tetragonal Co4PtPd2Ni3 (P4mm); r2SCAN (remark: without LO-TO splitting); highest Γ-point phonon frequency 261 cm⁻¹
trigonal UCu2P2 (P-3m1), ε_biax = +2.25% in the (10-10) plane, all other strains zero; PBEsol+SOC; density of states N(E) averaged over approximately E_F ± 0.2 eV 0.973 states/eV per atom; max. atomic spin moment m_s 1.703 μB; magnitude of the largest atomic orbital magnetic moment 1.985 μB; vs expt.: unstrained UCu2P2 (P-3m1): ordered moment 2 μB (for U)
triclinic C14H18Br2At2N2 (P-1); r2SCAN; d_max from N to its first coordination shell 1.355 Å
tetragonal SrMnP (P4/nmm), 4.5 GPa; SevenNet-l3i5 (machine-learned potential) (remark: doubtful: it relaxed to a cell whose proportions differ from the given one's by over 8%); VRH shear modulus G 31.52 GPa; modulus of elasticity (Hill average) 82.88 GPa; elastic stiffness coefficient c11 181.8 GPa; elastic stiffness coefficient c12 48.73 GPa; elastic stiffness coefficient c13 54.10 GPa; elastic stiffness coefficient c33 68.87 GPa
cubic SnTe2 (tin ditelluride) (Pa-3), -1.5% equibiaxial strain in (111); PET-OMat-S (machine-learned potential); volume per atom 37 Å3/atom
C9H7P3 (P-1); LDA; computed minimum direct energy gap 1.206 eV
monoclinic C2H6Zn (P2_1/c); rVV10; formation energy from the elements -0.1 eV atom⁻¹
rhombohedral Sr2La2CuW2O12 (R-3m); PBEsol+DMFT; maximum long-time d-shell magnetic moment in the paramagnetic phase 0.891 μB; maximum instantaneous local moment of a d shell 0.961 μB
rhombohedral Cd2InSbO6 (R3); PBEsol; lowest zone-center optical phonon frequency (negative if imaginary) 91.82 cm⁻¹
hexagonal Hf6CoSe2 (P-62m), [1-100] axis strained uniaxially by +0.8%; MACE-MPA-0 (machine-learned potential); ΔE vs. the undeformed cell 0.395 meV per atom; applied uniaxial stress (σ > 0 for tension) 0.850 GPa
monoclinic Na2MnSnO4 (P2/m), moments aligned ferromagnetically; PBEsol; formation energy from the elements -1.7 eV atom⁻¹
monoclinic Au4Ag2Sn3 (C2/m); PET-OMAD-S (machine-learned potential); VRH shear modulus G 15.09 GPa; modulus of elasticity (Hill average) 42.92 GPa; polycrystalline Poisson's ratio ν (Hill average) 0.422; polycrystalline P-wave velocity 2.955 km s⁻¹; polycrystalline shear wave velocity 1.085 km s⁻¹; elastic-constant Debye temperature T_D 136.1 K
rhombohedral RbOsF6 (R-3m); PBEsol; elastic stiffness coefficient c44 4.76 GPa; max. atomic spin moment m_s 2.074 μB; polycrystalline Poisson's ratio ν (Hill average) 0.308; polycrystalline P-wave velocity 2.351 km s⁻¹; polycrystalline shear wave velocity 1.238 km s⁻¹; elastic-constant Debye temperature T_D 161.5 K
trigonal Cd7BeS6Se2 (P3m1), +2% equibiaxial strain in (11-20); PBEsol; volume per atom 25 Å3/atom
triclinic HfTiMo2O10 (P-1); HSE06; volume per atom 16 Å3/atom
wolframite-type MgWO4 (P2/c); PET-OMAD-S+D3(BJ) (machine-learned potential); volume per atom 11 Å3/atom; vs expt.: volume 10.98 Å³/atom (diffraction)
monoclinic Ba2GeS3 (C2/c), using the Sr2GeS3 cell parameters; PBEsol; strong-absorption onset (α = 10 μm⁻¹) 2.117 eV; reflectivity at 589 nm 32.60 %; 589 nm refractive index 3.601; imaginary refractive index (589 nm) 0.449; 193 nm refractive index 1.891; imaginary refractive index (193 nm) 1.480
trigonal Lu3IrCo2 (P-3m1); SevenNet-0 (machine-learned potential); formation energy from the elements -0.5 eV atom⁻¹
tetragonal ZrRuFeSn (P4_2/mmc); r2SCAN; density 9.588 g/cm³; mean nearest-neighbour distance 2.743 Å
tetragonal ScMnPd6 (P4/mmm); LDA; magnetic moment 0.5 Bohr magnetons per atom
orthorhombic HfO2 (hafnium oxide) (Pmn2_1), under +3.38% shear between [100] and [010]; r2SCAN; electron effective mass m* 1.07 m_0
orthorhombic Na2ZnSnSe4 (Fmm2); MACE-MPA-0 (machine-learned potential); highest zone-center phonon frequency of the computed cell 240.9 cm⁻¹; energy measured from that of the I-42m ordering with an unlike-pair fraction of 100% 13.88 meV per atom
HfPtVS6 (P312); PBEsol+SOC; density of states N(E) averaged over approximately E_F ± 0.2 eV 0.427 states/eV per atom; max. atomic spin moment m_s 1.096 μB; magnitude of the largest atomic orbital magnetic moment 0.040 μB
SrLaZn2Si2 (P-3m1); PBEsol; computed band-gap energy 0.0 eV